With DFT-PBEsol, we obtain for MgCdZn4Se4STe (P1) a theoretical band gap of 1.39 eV. Calculations on MgCd2ZnSe4 (P3m1) with DFT-PBEsol yield a volume per atom of 26.2 Å³/atom. Calculations on Ta2MoGa (P4/mmm) with DFT-HSE06 yield a theoretical band gap of 0.00 eV. Calculations on Cd3InGa8 (P-4m2) with DFT-PBEsol yield an average DOS within approximately ±0.4 eV of the Fermi level of 0.388 states/eV per atom and a maximum phonon frequency at Γ (simulation cell) of 227.2 cm^-1. Calculations on Ba2LuAsO6 (Fm-3m) with DFT-HSE06 yield an average electron effective mass of 0.37 m_e. Calculations on RbCaSbCl6 (P312) with HISS+SOC yield a C33 of 12.02 GPa, a C44 of 5.71 GPa, a Poisson's ratio (Hill) of 0.335, a polycrystalline P-wave velocity of 2.830 km/s, a transverse acoustic velocity v_T in polycrystalline form of 1.411 km/s and a θ_D from the mean sound velocity of 144.9 K. With DFT-PBEsol, we obtain for CaY2Cu2Au (I4mm) a bulk modulus of 67 GPa. Calculations on strontium carbonate (R32) with DFT-PBEsol yield a volume per atom of 14.3 Å³/atom. When SrCO3 (Pnma) is measured, the volume is 12.84 Å³/atom (diffraction).